Simulation summary

arsenopyrite-type RuSbTe [P21/c], (001) surface, 9.1 Å film; r2SCAN meta-GGA (remark: doubtful: it includes the strain energy of another functional's geometry); surface energy γ 0.9 J m-2
Al3InP2Sb2 [Cm], (010) surface, 8.4 Å film; PET-OMat-S+D3(BJ) (machine-learned potential); surface energy γ 0.8 J m-2
wurtzite ZnO [P63mc], (11-20) surface, 6.6 Å film; DFT-LDA; CBM depth below vacuum 5.1 eV; vs observed: electron affinity 4.38 eV ((11-20) face)
TiO2 (titanium(IV) oxide) [#180]; PBEsol+U; cell volume per atom 20 Å^3/atom; vs observed: TiO2 (P42/mnm): volume 10.40 Å³/atom (diffraction)